## K2UO4 [I4/mmm]
r2SCAN+rVV10+SOC results
mean atomic volume: 17 Å3/atom
observed: volume = 17.62 Å³/atom (diffraction)

## trigonal HgCd3S3Te [P3m1, #156]
r²SCAN results
mean atomic volume: 28 Å3/atom

## tetragonal C4H12Br2CuN20 [P4nc, #104]
r2SCAN+D3(BJ) results
mean atomic volume: 11 Å3/atom

## triclinic C2H6N10O2 [P-1, #2], under an applied pressure of 2 GPa
vdW-DF3-opt2 results
mean atomic volume: 8 Å3/atom
observed: C2H6N10O2 (P-1) at ambient pressure: volume = 8.73 Å³/atom (153 K, diffraction)

## CaMg5InGa [C2/c]
r²SCAN results
remark: doubtful: the k-mesh, or the interpolation on it, may be too coarse
mean atomic volume: 24 Å3/atom

## η2-AlCu, +1.5% biaxial strain parallel to (001)
PET-OMat-S (machine-learned potential) results
mean atomic volume: 14 Å3/atom
observed: unstrained AlCu (C2/m): volume = 14.03 Å³/atom (diffraction)

## tetragonal SbVO4 [I4_1/a, #88]
GGA-PBEsol results
mean atomic volume: 12 Å3/atom

## Mn7Pb [Fm-3m]
r²SCAN results
mean atomic volume: 17 Å3/atom

## tetragonal potassium aluminum selenide (KAlSe2) [I-42d, #122]
r²SCAN results
mean atomic volume: 29 Å3/atom

## rutile-type RuO2, -1% biaxial strain parallel to (001)
r²SCAN results
mean atomic volume: 10 Å3/atom
observed: unstrained RuO2 (P42/mnm): volume = 10.45 Å³/atom (diffraction)

## Na2SiSe3 [Cmc21], -0.5% biaxial strain in the (001) plane
r²SCAN results
mean atomic volume: 27 Å3/atom

## hexagonal calcium bismuth titanium oxide (CaBi2TiO6) [P-6m2, #187]
r²SCAN results
mean atomic volume: 15 Å3/atom

## Ag5Cu3 [Amm2], +1.6% uniaxial strain along [010]
EAM (force field) results
mean atomic volume: 15 Å3/atom

## monoclinic Ti2Ni2SiGe [P2_1/m, #11], under an applied pressure of 4 GPa
HSE06 results
mean atomic volume: 13 Å3/atom

## monoclinic NbSn2Te3SSe2 [Cm, #8]
HSE06+D3(BJ) results
mean atomic volume: 27 Å3/atom

## tetragonal scandium molybdenum oxide (Sc2MoO6) [I-42m, #121]
PET-OMAD-S (machine-learned potential) results
mean atomic volume: 12 Å3/atom